DFT results

[vdW-DF-cx] ordered Cd₀.₂Zn₀.₈Se(100) [I4̄m2], thickness t = 6.1 Å: conduction band minimum below the vacuum level = 3.5 eV
[PET-MAD-S 1.6+D3(BJ) (machine-learned potential)] CdSiN₂ [R3m]: E_f = -0.3 eV/atom
[PBEsol] ordered PbHf₀.₅Ti₀.₅O₃ [P4mm], neutral Ti vacancy (V_{Ti}), 40-atom supercell, referenced to the pure elements: energy of formation = 12.4 eV
[PBE+D3(BJ)] W₂MoS₃Se₃ [Cm]: lattice parameter a = 15.45 angstrom, b = 3.219 angstrom, c-axis lattice parameter = 7.294 angstrom, volumetric mass density = 7.891 g cm⁻³, mean nearest-neighbor separation = 2.445 angstrom, β (conventional cell) = 112.5 °
[PBEsol] L12 TiZn₃, neutral Ti-on-Zn antisite defect (Ti_{Zn}), supercell size: 32 atoms (remark: doubtful: the average over energy may be far from the value at the Fermi level itself, and can even change the other way): DOS near EF (about ±0.4 eV) = 0.712 states/eV per atom
[AM05] ordered Si₀.₅Sn₀.₅ [Cm]: DOS near EF (about ±0.4 eV) = 0.134 states/eV per atom
[PBEsol] YScIn₂Al₂N₆ [P3m1], neutral Al vacancy (V_{Al}) (site 2 of 2), supercell size: 36 atoms: average outward movement of the atoms coordinating the defect site = 0.175 angstrom, maximum atomic displacement in the host lattice = 0.204 angstrom
[PBE] PbSb2O6-type strontium metaantimonate: lattice parameter a = 5.355 angstrom, c-axis lattice parameter = 5.444 angstrom, volumetric mass density = 5.246 g cm⁻³, mean nearest-neighbor separation = 2.084 angstrom, minimum interatomic distance = 2.023 angstrom [measured: a = 5.272, c = 5.366 Å]
[r2SCAN] ordered Ga₀.₇₅Al₀.₂₅P [R3m]: calculated largest spacing between adjacent energy levels near the Fermi level = 1.851 eV, calculated HOMO-LUMO gap = 1.851 eV
[PBEsol] RbZnBr₃(101̄0) [P6₃/mmc], thickness t = 19.1 Å: VBM depth below vacuum = 5.6 eV
[MACE-MPA-0 (machine-learned potential)] IrPt(010) [Pmmn], thickness t = 9.6 Å: surface energy σ = 2.4 J m-2
[PBEsol+D3(BJ)] aluminium (Al) [Fm3̄m], (110) slab, thickness t = 8.5 Å (remark: doubtful): DOS near EF (about ±0.2 eV) = 0.580 states/eV per atom
[LDA] zinc-blende gallium monophosphide(110) [F4̄3m], thickness t = 5.8 Å: conduction band minimum below the vacuum level = 5.3 eV [measured: electron affinity = 3.45 eV (single crystal, (110) face, cleaved surface, approximate preliminary value, photoemission)]
[PBE] SnGe₂C₃(010) [Imm2], H-terminated 5.0 Å slab (remark: doubtful: it includes the strain energy of another functional's geometry): E_surf with the bulk solid and H₂ molecules as reference states = -0.333 J m-2
[PBEsol] zinc-blende indium monoantimonide(110), thickness t = 4.7 Å: conduction band minimum below the vacuum level = 3.6 eV [measured: electron affinity = 4.59 eV (single crystal, (110) face, photoelectric threshold minus gap)]
[PBEsol] Al5PSb2As2 [Cm]: electron effective mass = 0.34 m₀
[r2SCAN] ordered Zn₀.₇₅Cd₀.₂₅Se₀.₅S₀.₂₅Te₀.₂₅ [Pmm2]: E_f = -0.8 eV/atom
[rev-vdW-DF2] ordered W₀.₅Mo₀.₅Te₂ [Pmn2₁], free-standing 2D crystal, 1L nanosheet: DOS near EF (about ±0.2 eV) = 0.180 states/eV per atom
[PBE] Li₂PdAl [F4̄3m], neutral Pd-on-Al antisite defect (Pd_{Al}), 32-atom supercell, referenced to the pure elements: energy of formation = 0.3 eV
[PBEsol] LiLaAg2 [P4/mmm]: volume = 22 Å³/atom
[LDA] PtSeTe [Cm], S substituting for Se (site 2 of 3), 1 in 9: DOS near EF (about ±0.4 eV) = 0.363 states/eV per atom
[PBEsol] B₂AsSb(112̄0) [R3m], thickness t = 7.1 Å: VBM depth below vacuum = 5.0 eV
[PBEsol] TiSi [Cmmm], (010) surface, 4.1 Å film: DOS near EF (about ±0.2 eV) = 0.529 states/eV per atom
[PBE] YSc₂N₃(010) [C2/m], thickness t = 9.9 Å: VBM depth below vacuum = 2.9 eV
[r2SCAN] TiV₇Al₄C₄ [Pm], Nb replacing vanadium (Nb_{V}) (site 7 of 7), with 7.14% niobium: lattice parameter a = 5.048 angstrom, b = 2.916 angstrom, c-axis lattice parameter = 13.28 angstrom, doped-site bond distance d_avg, averaged over the 3 nearest neighbours = 2.128 angstrom, relative change in mean atomic volume = 1.528 %
[LDA] cubic zirconium oxide sulfide: volume = 15 Å³/atom [measured: volume = 15.40 Å³/atom (diffraction)]
[PBE] WIrO4 [Cmmm], (010) surface, 13.4 Å film: DOS near EF (about ±0.2 eV) = 0.355 states/eV per atom
[r2SCAN] MgCdZn4O6 [P1], Ga substituting for Zn (site 4 of 4), 1 in 8: substitution energy = 0.0 eV
[PBE] ordered AlAs₀.₅Sb₀.₅ [R3m], neutral H at an interstitial site (Hᵢ), supercell size: 28 atoms: calculated largest spacing between adjacent energy levels near the Fermi level = 0.530 eV, calculated HOMO-LUMO gap = 0.000 eV
[PBEsol] TiGeSi [F222]: E_f = -0.6 eV/atom
[PBEsol] ordered In₀.₄Al₀.₆As₀.₈Sb₀.₂ [R3m]: lattice parameter a = 4.202 angstrom, c-axis lattice parameter = 51.38 angstrom, volumetric mass density = 4.642 g cm⁻³, mean nearest-neighbor separation = 2.509 angstrom, minimum interatomic distance = 2.449 angstrom
[PET-OMAD-S (machine-learned potential)] titanium(II) selenide (TiSe) [Pnma], (100) slab, thickness t = 12.8 Å (remark: doubtful: the cells may differ in a second way, such as a distortion that only some of them made, so their differences needn't come from the stated change): surface energy σ = 1.5 J m-2